{"compound": "AgNiI4", "space_group": "C2", "method": "SOGGA11", "largest single-site spin moment (m_max) [μ_B]": 1.222}
{"compound": "cubic niobium-three-tin", "system": "under biaxial strain of -1% in the (110) plane", "measured": "unstrained Nb3Sn (A15, Pm-3n): band gap 0 eV (a metal, no gap)", "method": "HSE12s", "theoretical band gap [eV]": 0.00}
{"compound": "NiPt5Fe4", "space_group": "P4/mmm", "system": "under 1.5 GPa", "method": "r²SCAN", "change in cell volume [%]": -0.648}
{"compound": "MoV2O8", "space_group": "Cmm2", "system": "+2% biaxial (010) strain at constant perpendicular cell length", "method": "evGW0@PBEsol", "theoretical minimum direct band gap [eV]": 2.945}
{"compound": "ordered Ti1.5Zr0.5BiP", "space_group": "P-6m2", "system": "under 10 GPa", "method": "HSE12s+SOC", "theoretical band gap [eV]": 0.00}
{"compound": "HfSc2SrO6", "space_group": "R-3", "method": "GGA-PBEsol", "compression modulus [GPa]": 140}
{"compound": "NaUO3 (sodium uranate(V))", "space_group": "Pm-3m", "measured": "NaUO3 (Pnma): volume 14.11 Å³/atom (diffraction)", "method": "PBEsol+U", "average volume per atom [Å^3/atom]": 16.0}
{"compound": "face-centered cubic Rn", "method": "PET-MAD-S 1.6+D3(BJ) (machine-learned potential)", "VRH shear modulus G [GPa]": 0.66, "Young's modulus E in the Hill approximation [GPa]": 1.85, "C11 [GPa]": 3.60, "C12 [GPa]": 3.23, "C44 [GPa]": 1.42, "VRH Poisson's ratio": 0.408}
{"compound": "NiCo", "space_group": "Pmma", "measured": "Co0.5Ni0.5 (alloy, Fm-3m): saturation moment per atom 1.14 μB", "method": "LDA", "magnetization M [Bohr magnetons per atom]": 1.15}
{"compound": "Mg4ZnSeTe4", "space_group": "Cm", "method": "HSE", "a-axis length [angstrom]": 14.76, "lattice parameter b [angstrom]": 4.450, "lattice parameter c [angstrom]": 10.90, "theoretical density [g/cm3]": 3.999, "average nearest-neighbor distance [angstrom]": 2.669, "β (conventional cell) [degrees]": 119.3}
{"compound": "ordered Sr0.5Ca0.5Se2", "space_group": "C2/m", "method": "GGA-PBEsol", "Debye characteristic temperature from elastic data [K]": 187.7}
{"compound": "VMnRbF6", "space_group": "P312", "system": "cell parameters taken from KMnVF6", "method": "EV93", "magnetization M [Bohr magnetons per atom]": 0.78}
{"compound": "SnBi2Cu2O4SeS", "space_group": "Cmcm", "method": "MACE-MPA-0 (machine-learned potential)", "wavenumber of the lowest-lying optical phonon at the Brillouin zone centre (negative if imaginary) [1/cm]": -204.1}
{"compound": "Ga3Al3P4N2", "space_group": "P3m1", "method": "PBE0", "average volume per atom [Å^3/atom]": 16.8}
{"compound": "B-ditantalum pentoxide", "space_group": "C2/c", "method": "LAK", "directionally averaged hole effective mass (harmonic mean) [m0]": 3.781}
{"compound": "ordered Cu2CdGeSe0.5S0.5Te3", "space_group": "Cm", "method": "HSE", "theoretical minimum direct band gap [eV]": 0.830}
{"compound": "hexagonal Al4SiC4", "system": "under biaxial strain of -2% in the (0001) plane", "measured": "unstrained Al4SiC4 (P63mc): volume 11.20 Å³/atom (298 K, diffraction)", "method": "r²SCAN", "average volume per atom [Å^3/atom]": 10.8}
{"compound": "Al3Ni2Co2Hf", "space_group": "P-4m2", "method": "TASK", "theoretical band gap [eV]": 0.00}
{"compound": "Zn2HgSe3", "space_group": "P1", "method": "r²SCAN", "E_f [eV per atom]": -0.50}
{"compound": "TiBa6O8", "space_group": "Fm-3m", "method": "HSE", "theoretical minimum direct band gap [eV]": 3.372, "VRH shear modulus G [GPa]": 43.50, "Young's modulus E in the Hill approximation [GPa]": 111.2, "C12 [GPa]": 53.40, "C44 [GPa]": 42.60, "VRH Poisson's ratio": 0.278}
{"compound": "rock-salt MgS", "space_group": "Fm-3m", "method": "GGA-PBEsol", "directionally averaged hole effective mass (harmonic mean) [m0]": 0.484}
{"compound": "PSF3", "space_group": "Pmn21", "system": "at 4 GPa", "method": "HSE06+D3", "theoretical band gap [eV]": 6.12}
{"compound": "BSe (boron monoselenide)", "space_group": "R3m", "method": "r²SCAN+rVV10", "compression modulus [GPa]": 52}
{"compound": "delafossite copper(I) gallium oxide", "system": "uniaxial [11-20] strain of +0.75%", "method": "GGA-PBEsol", "remark": "doubtful", "directionally averaged hole effective mass (harmonic mean) [m0]": 1.442}
{"compound": "CH8N4O4Te", "space_group": "P-1", "method": "r²SCAN+D3(BJ)", "a-axis length [angstrom]": 6.816, "lattice parameter b [angstrom]": 7.034, "lattice parameter c [angstrom]": 7.834, "theoretical density [g/cm3]": 2.675, "average nearest-neighbor distance [angstrom]": 1.239, "minimum distance from N to its nearest neighbors [angstrom]": 1.010}
{"compound": "HgSnS2", "space_group": "P3m1", "system": "under 2 GPa", "method": "LDA", "average volume per atom [Å^3/atom]": 26.8}
{"compound": "Nb2SeS", "space_group": "Cm", "method": "r²SCAN", "theoretical density [g/cm3]": 7.344, "average nearest-neighbor distance [angstrom]": 2.545, "a-axis length [angstrom]": 6.727, "lattice parameter b [angstrom]": 6.806, "lattice parameter c [angstrom]": 12.20, "β (conventional cell) [degrees]": 106.0}
{"compound": "TaRuCu3Pt", "space_group": "Cm", "system": "Cm order with 33% unlike pairs", "method": "r²SCAN", "density of states within about 0.4 eV of the Fermi energy [states/eV per atom]": 0.606, "energy relative to the R3m ordering [meV/atom]": 16.30}
{"compound": "Sn2RhNiLa", "space_group": "P4/nmm", "method": "LDA", "density of states within about 0.2 eV of the Fermi energy [states/eV per atom]": 0.558}
{"compound": "Ta2Pd2GeSi", "space_group": "Pmc21", "method": "vdW-DF3-opt1", "average volume per atom [Å^3/atom]": 15.3}
{"compound": "OsRb4O4", "space_group": "C2/m", "method": "r²SCAN", "magnetization M [Bohr magnetons per atom]": 0.22}
{"compound": "Ir8Ni", "space_group": "I4/mmm", "system": "+0.75% uniaxial strain along [100]", "method": "GFN1-xTB (tight binding)", "average volume per atom [Å^3/atom]": 15.2}